DFT results

formula  space group  experiment  theory  average volume per atom [Å3/atom]
AgBiGa<sub>2</sub>Te<sub>2</sub>  I-4m2, tetragonal  -  PBEsol  31
InLaPdSr  F-43m, cubic  -  vdW-DF  30
HK<sub>3</sub>O<sub>4</sub>Se  P-43m, cubic  -  r²SCAN  19
InSbSn  P3m1, trigonal  -  rev-vdW-DF2  30
Mg2BeHg3Se3Te3  Cm  -  PBEsol  28
delta-AuSn  P6<sub>3</sub>/mmc, hexagonal  volume 22.35 Å³/atom (diffraction)  LAK  25
ordered Mg<sub>0.5</sub>Zn<sub>0.5</sub>GeP<sub>2</sub>  I-4, tetragonal  -  r²SCAN  21
CrTaW<sub>2</sub>  Imm2, orthorhombic  -  optPBE-vdW  16